DFT results

At the r2SCAN+rVV10 level, MoO6SeZn (#18) shows a volume of 12 Å³/atom. At the r2SCAN+U level, Nd2Ti2O7 (P21) shows a volume of 12 Å³/atom. Measurements on Nd2Ti2O7 (P21) find a volume of 12.25 Å³/atom (diffraction). At the r2SCAN+rVV10 level, NaBiSe2 (C2/c) shows a volume of 26 Å³/atom. At the DFT-r2SCAN level, BaMo6O12 (R-3) shows a volume of 13 Å³/atom. At the DFT-r2SCAN level, Ge3Ni5Sr2 (#166) shows a volume of 18 Å³/atom. At the DFT-r2SCAN level, CuZr (#221) shows a volume of 17 Å³/atom. At the DFT-r2SCAN level, Cs2Se4SiSr (#14) shows a volume of 34 Å³/atom. At the DFT-r2SCAN level, B3FeV (#63) shows a volume of 8 Å³/atom.